DFT results

## monoclinic Mo4Re in C2/m, +1% biaxial strain in the (001) plane
LAK results
density of states N(E) averaged over approximately EF ± 0.2 eV: 0.713 states/eV per atom

## monoclinic AlBP2 in Pm, -1% uniaxial strain along [001]
DFT (PBE) results
longest center-to-vertex distance in the B coordination polyhedron: 2.213 Å
average Poisson strain: 0.200 %

## rhombohedral GeSi11C2 in R3m, +1.2% biaxial strain in the (0001) plane
DFT (PBEsol) results
volume: 17.6 Å³/atom

## hexagonal TaNbN2 in P-6
DFT (PBEsol) results
density of states N(E) averaged over approximately EF ± 0.4 eV: 0.119 states/eV per atom

## trigonal Ge3SSeTe in P3m1
LDA+SOC results
remark: doubtful: the gap is so narrow that the bands may be inverted
average electron effective mass: 0.09 m₀

## Heusler MnNi2Al
DFT-LDA results
theoretical bandgap energy: 0.00 eV

## monoclinic Ru2Pt in C2/m, +2.25% shear strain between [001] and [010]
MACE-MPA-0 (machine-learned potential) results
strain energy Es: 3.721 meV per atom
shear stress τ: 3.684 GPa

## monoclinic Ti4FeS8 in C2/m, at 5 GPa
r2SCAN meta-GGA results
theoretical bandgap energy: 0.00 eV

## rhombohedral Mo4RuCo in R-3m
PET-OMat-S (machine-learned potential) results
E_f: 0.62 eV atom⁻¹

## WMo3S4Te4 in P3m1, -2.25% uniaxial strain along [11-20]
DFT (PBE) results
theoretical bandgap energy: 0.00 eV

## Mo6SnS8 in R-3
PET-OMat-S (machine-learned potential) results
volume: 18.8 Å³/atom
lab value: volume = 18.43 Å³/atom (diffraction)

## cubic Mn (elemental manganese) in Im-3m
MACE-MPA-0 (machine-learned potential) results
remark: not the ground state
GH: 77.23 GPa
Hill-averaged Young's modulus: 189.3 GPa
elastic stiffness coefficient c11: 161.3 GPa
elastic stiffness coefficient c12: 91.65 GPa
elastic stiffness coefficient c44: 130.5 GPa
ν_VRH: 0.225
lab value: Mn (I-43m): Young's modulus = 197.7 GPa (polycrystal, 298 K); Mn (complex cubic, I-43m): shear modulus = 82.6 GPa (polycrystal); Mn (cubic): Poisson's ratio = 0.24